| formula | space group | system | theory | remark | result | experiment |
|---|---|---|---|---|---|---|
| orthorhombic TiW3 intermetallic | Immm | - | r²SCAN | - | density ρ 15.71 g/cc; E_compound − E_competing phases 23 meV/atom; cohesive energy per atom 7.20 eV atom⁻¹; total density of states (TDOS) at E_F 0.74 per eV per atom | - |
| tetragonal neodymium zinc sulfide (Nd4ZnS3) | I4/mmm | - | r²SCAN | 4f moments left out | magnetization M 0.00 μB per atom | - |
| monoclinic V(BF4)2 | C2/m | - | r²SCAN+U+rVV10 | the magnetic order is undecided | maximum local magnetic moment 2.30 μ_B; J_s 0.28 T; energy of the lowest non-ferromagnetic order relative to the ferromagnetic state 0.0 meV per magnetic atom | - |
| monoclinic ordered CuGaTe1.5Se0.5 | C2 | - | r²SCAN | - | density ρ 5.84 g/cc; E_compound − E_competing phases 12 meV/atom; cohesive energy per atom 3.24 eV atom⁻¹ | - |
| rhombohedral lithium platinum silicide (Li4Pt3Si) | R32 | (10-11) slab | r²SCAN | - | vacuum work function 3.15 eV | - |
| monoclinic scandium selenide (Sc5Se2) | C2/c | (310) slab | r²SCAN | - | specific surface energy 1.04 J/m^2 | - |
| wurtzite LiBr | P63mc | - | HSE | - | calculated E_g^dir 6.21 eV | LiBr (NaCl structure, Fm-3m): band gap 7.95 eV |
| fluorite-type PtGa2 | Fm-3m | - | r²SCAN | - | bulk modulus B 135 GPa | - |
| orthorhombic indium titanium oxide (In2TiO5) | Pnma | - | r²SCAN | - | magnetization M 0.00 μB per atom | - |
| monoclinic sodium silver oxide (Na5AgO4) | C2/m | (11-1) slab | r²SCAN | - | E_vac − E_VBM 3.23 eV | - |
| delafossite CuAlO2 | R-3m | - | G0W0 with the Bethe-Salpeter equation (from r²SCAN) | - | G0W0-BSE energy of the first direct exciton 2.78 eV; calculated exciton binding energy included in the optical gap 0.45 eV | - |
| trigonal barium bismuth oxide (BaBi2O6) | P-31m | - | r²SCAN+rVV10 | - | bulk modulus B 80 GPa | - |
| tetragonal In2GeSe | I-42d | - | HSE | - | calculated E_g^dir 0.39 eV; density ρ 5.33 g/cc; E_compound − E_competing phases 20 meV/atom | - |
| trigonal TiRu3Be8 intermetallic | P3m1 | - | r²SCAN | - | modulus of rigidity (G) 144 GPa; elastic modulus 347 GPa | - |
| (10-11) hexagonal Be3Al2Si6O18 surface | P6/mcc | - | r²SCAN | - | specific surface energy 1.68 J/m^2 | - |
| MgIn | P4/mmm | - | r²SCAN | - | volume per atom 22.7 A^3/atom | volume 23.03 Å³/atom (diffraction) |